| formula | space group | system | functional | remark | result | measured |
|---|---|---|---|---|---|---|
| SbSe3 | P4/mmm | - | DFT-PBE | - | density of states within about 0.2 eV of the Fermi level 0.559 states/eV per atom | - |
| CaCu5-type GdCu5 | - | +1% uniaxial strain along [11-20] | DFT-PBEsol | - | density of states within about 0.2 eV of the Fermi level 0.611 states/eV per atom; spin polarisation near the Fermi level 3.56 %; largest spin moment on one atom 6.824 μB; energy relative to the unstrained cell 0.374 meV/atom; uniaxial stress, positive in tension 1.100 GPa | - |
| FeNi2Ge | P4/mmm | +1% biaxial strain in the (001) plane | DFT (LDA) | not the ground state | density of states within about 0.2 eV of the Fermi level 0.858 states/eV per atom; mean Fermi velocity 1.905 10⁵ m/s; spin polarisation near the Fermi level -68.06 %; largest spin moment on one atom 2.080 μB | - |
| Pt5CoSi2Ge | Pm | - | DFT-PBE | - | density of states within about 0.2 eV of the Fermi level 0.514 states/eV per atom; spin polarisation near the Fermi level -38.30 %; largest spin moment on one atom 0.588 μB | - |
| L12 Pt3Al | - | - | DFT (r2SCAN) | - | density of states within about 0.2 eV of the Fermi level 0.654 states/eV per atom; mean Fermi velocity 4.062 10⁵ m/s | - |
| B1 ScN | - | -1.2% uniaxial strain along [110] | TPSS | - | density of states within about 0.2 eV of the Fermi level 0.020 states/eV per atom | - |
| NdFeO3 | Pm-3m | at 5 GPa | LAK | not the ground state | density of states within about 0.2 eV of the Fermi level 1.346 states/eV per atom; spin polarisation near the Fermi level 76.47 %; largest spin moment on one atom 3.524 μB | NdFeO3 (Pnma) at ambient pressure: ordered moment = 4.57 μB (for Fe, 43 K, neutron powder diffraction) |
| CaCuNiP2 | I-4m2 | - | DFT-PBE | - | density of states within about 0.2 eV of the Fermi level 0.255 states/eV per atom | - |
| HfZrCN | P3m1 | +2.4% uniaxial strain along [1-100] | DFT-PBEsol | - | density of states within about 0.2 eV of the Fermi level 0.333 states/eV per atom; mean Fermi velocity 4.913 10⁵ m/s; energy relative to the unstrained cell 8.826 meV/atom; uniaxial stress, positive in tension 9.754 GPa | - |
| Zr3STe5 | P3m1 | -2% biaxial strain in the (0001) plane | PBE+D3(BJ) | - | density of states within about 0.2 eV of the Fermi level 0.350 states/eV per atom; energy relative to the unstrained cell 5.991 meV/atom; mean in-plane stress, positive in tension -1.915 GPa | - |
| TiTaW2N4 | P3m1 | - | DFT-PBE | - | density of states within about 0.2 eV of the Fermi level 0.496 states/eV per atom | - |
| epsilon-Ag3Sn | Pmmn | +1.5% biaxial strain in the (001) plane | PBE+D3 | - | density of states within about 0.2 eV of the Fermi level 0.272 states/eV per atom | - |
| ZrMoN2 | P-3m1 | +1% uniaxial strain along [1-100] | DFT-PBE | - | density of states within about 0.2 eV of the Fermi level 0.346 states/eV per atom; mean Fermi velocity 3.401 10⁵ m/s; energy relative to the unstrained cell 1.222 meV/atom; uniaxial stress, positive in tension 3.652 GPa | - |
| PtNi3Al4 | R3 | - | DFT-PBE | - | density of states within about 0.2 eV of the Fermi level 0.255 states/eV per atom | - |
| LaMnZn2 | P4/mmm | -0.75% biaxial strain in the (001) plane | DFT-PBE | - | density of states within about 0.2 eV of the Fermi level 0.753 states/eV per atom; mean Fermi velocity 3.841 10⁵ m/s; spin polarisation near the Fermi level -10.21 %; largest spin moment on one atom 3.325 μB | - |
| W4Cr2CN | P-3m1 | - | optB88-vdW | doubtful | density of states within about 0.2 eV of the Fermi level 0.694 states/eV per atom | - |
| Ti2PdNiSi4 | Pm | at 3 GPa | AM05 | - | density of states within about 0.2 eV of the Fermi level 0.445 states/eV per atom | - |
| ZrRuN2 | P-6m2 | - | TPSS | - | density of states within about 0.2 eV of the Fermi level 0.688 states/eV per atom | - |
| Sr2PdZnSi6 | Cm | at 5 GPa | revPBE | - | density of states within about 0.2 eV of the Fermi level 0.233 states/eV per atom | - |
| TiWO5 | Amm2 | +1.5% uniaxial strain along [001] | DFT-PBE | - | density of states within about 0.2 eV of the Fermi level 0.078 states/eV per atom; energy relative to the unstrained cell 1.761 meV/atom; uniaxial stress, positive in tension 2.762 GPa | - |
| 1T-VS2 | - | on the lattice of TaS2 | LDA+SOC | doubtful | density of states within about 0.2 eV of the Fermi level 0.893 states/eV per atom | - |
| ZrMoCl4 | P2/m | - | rev-vdW-DF2 | - | density of states within about 0.2 eV of the Fermi level 0.323 states/eV per atom | - |
| Mg3Li2Au | P-3m1 | -0.75% biaxial strain in the (10-10) plane | DFT-PBEsol | - | density of states within about 0.2 eV of the Fermi level 0.340 states/eV per atom; energy relative to the unstrained cell 0.837 meV/atom; mean in-plane stress, positive in tension -0.799 GPa | - |
| PdAu | R-3m | +0.5% biaxial strain in the (0001) plane | DFT-PBE | doubtful | density of states within about 0.2 eV of the Fermi level 0.643 states/eV per atom | - |
| FeCoNi2 | F-43m | - | DFT-PBE | - | density of states within about 0.2 eV of the Fermi level 1.132 states/eV per atom; mean Fermi velocity 2.198 10⁵ m/s; spin polarisation near the Fermi level -70.76 %; largest spin moment on one atom 2.722 μB | - |
| CsCl-type PbTe | - | on the lattice of InTe | DFT (r2SCAN) | - | density of states within about 0.2 eV of the Fermi level 0.554 states/eV per atom; mean Fermi velocity 6.737 10⁵ m/s | - |
| CaMnFeAs2 | I-4m2 | - | DFT-PBE | - | density of states within about 0.2 eV of the Fermi level 0.646 states/eV per atom; spin polarisation near the Fermi level -41.08 %; largest spin moment on one atom 2.089 μB | - |
| InGaAsSb | R3m | - | LAK | - | density of states within about 0.2 eV of the Fermi level 0.073 states/eV per atom | - |
| Ni2GeSi | Pmc21 | - | DFT-PBE | doubtful | density of states within about 0.2 eV of the Fermi level 0.253 states/eV per atom | - |
| TiTaGe2Si2 | F222 | +4.5% shear strain between [010] and [001] | DFT (r2SCAN) | - | density of states within about 0.2 eV of the Fermi level 0.272 states/eV per atom; energy relative to the unstrained cell 8.965 meV/atom; shear stress 4.222 GPa | - |
| SnSi3C2Ge2 | Cm | - | DFT (LDA) | - | density of states within about 0.2 eV of the Fermi level 0.254 states/eV per atom | - |
| fcc La | Fm-3m | - | r²SCAN+rVV10 | doubtful | density of states within about 0.2 eV of the Fermi level 1.780 states/eV per atom | - |